Computed values

formula & symmetry & system & observed & method & remark & result \\
\hline
antiperovskite Sc3InN & Pm-3m & +1.5% uniaxial strain along [001] & - & vdW-DF-cx & - & calculated E_gap 0.0 eV \\
Al8 Ir1 & I4/mmm & - & - & PET-OMat-S (machine-learned potential) & - & volume per atom 16 Å^3/atom \\
C10H2F4O2S & P-1 & - & - & DFT (LDA) & - & electron effective mass m* 1.08 m_0 \\
Al2 In1 & P-3m1 & biaxially strained by -1% in the (0001) plane & - & PET-MAD-S 1.6 (machine-learned potential) & without LO-TO splitting & ω_max(Γ) 289 cm⁻¹ \\
ilmenite-type NiTiO3 & - & - & ordered moment 2.3 μB (for Ni, neutron diffraction) & DFT-HSE06 & - & calculated min. direct gap 4.088 eV; largest single-site spin moment (m_max) 1.700 μ_B \\
Fe1 O6 Pb2 Sn1 & R-3 & R-3 site ordering, fraction of unlike pairs = 100% & - & rVV10 & doubtful & highest Γ-point phonon frequency of the simulation cell 596.1 cm⁻¹; ΔE relative to the R3 configuration 0.389 meV atom⁻¹ \\
N4 Sn1 Y2 Zn1 & I-42m & - & - & DFT-r2SCAN & - & volume per atom 16 Å^3/atom \\
Te6 Ti1 V1 Zr1 & Cm & - & - & SevenNet-0 (machine-learned potential) & not the ground state; doubtful: it includes the strain energy of another functional's geometry & ΔE_f -0.7 eV/atom \\
Al4 Ga2 P7 Sc1 & Imm2 & - & - & DFT-r2SCAN & - & volume per atom 21 Å^3/atom \\
Cr10 Re1 W1 & P-1 & biaxially strained by +1% in the (001) plane & - & PET-OMat-S (machine-learned potential) & - & strain energy 3.343 meV atom⁻¹; mean in-plane stress σ_∥ (positive = tensile) 4.280 GPa \\
Al1 Au1 Ni1 Pd3 & P-6m2 & - & - & DFT-PBEsol & - & ΔE_f -0.3 eV/atom \\
Co2 Nb1 Ru2 Ti1 & Imm2 & biaxially strained by +0.75% in the (010) plane & - & HSE12s & - & DOS near E_F (about ±0.2 eV) 0.680 states/eV per atom; strain energy 1.624 meV atom⁻¹; mean in-plane stress σ_∥ (positive = tensile) 2.297 GPa \\
Al2 Co2 Cu1 Ir1 Mn2 & P-4m2 & P-4m2 site ordering, fraction of unlike pairs = 67% & - & PBEsol+DMFT & - & calculated E_gap 0.0 eV \\
Zr3W2 & I4/mmm & - & - & DFT-HSE06 & - & volume per atom 20 Å^3/atom \\
Hf2 Pd3 Si4 & P-3m1 & - & - & N12 & - & volume per atom 17 Å^3/atom \\
Co2 Cu6 Ni3 Pt5 & P1 & P1 site ordering, fraction of unlike pairs = 59% & - & DFT-HSE06 & - & calculated E_gap 0.0 eV \\
Fe4 Pd3 & I4/mmm & - & - & MACE-MPA-0 (machine-learned potential) & - & lowest optical phonon frequency at Γ (imaginary shown as negative) 66.45 cm⁻¹ \\
Al1 Mn2 Sn1 & P4/mmm & - & - & PBEsol+SOC & - & DOS near E_F (about ±0.2 eV) 0.919 states/eV per atom; largest single-site spin moment (m_max) 2.228 μ_B; maximum absolute local orbital moment 0.040 μ_B \\
Mg2GdAu & I4/mmm & - & - & HSEsol & - & longitudinal wave speed c_L in a polycrystal 3.682 km/s; S-wave velocity of the polycrystalline material 2.000 km/s; Θ_D (elastic) 243.2 K \\
As4 Cu4 Y3 & Immm & - & - & DFT-r2SCAN & - & volume per atom 18 Å^3/atom \\
CH7N7O4 & Pc & 3 GPa & CH7N7O4 (Pc) at ambient pressure: volume 9.59 Å³/atom (293 K, diffraction) & r2SCAN+D3(BJ)-ATM & - & volume per atom 8 Å^3/atom \\
Au2 C1 Ti2 & R-3m & - & - & vdW-DF-cx & - & volume per atom 15 Å^3/atom \\
Al2 Ga1 Mn1 & P6_3/mmc & AFM ↑↓↑↓ & - & MGGAC & - & net magnetic moment μ 0.0 μ_B/atom \\
As1 Cd1 Ge1 P1 & Pc & - & - & DFT-HSE06 & - & volume per atom 24 Å^3/atom \\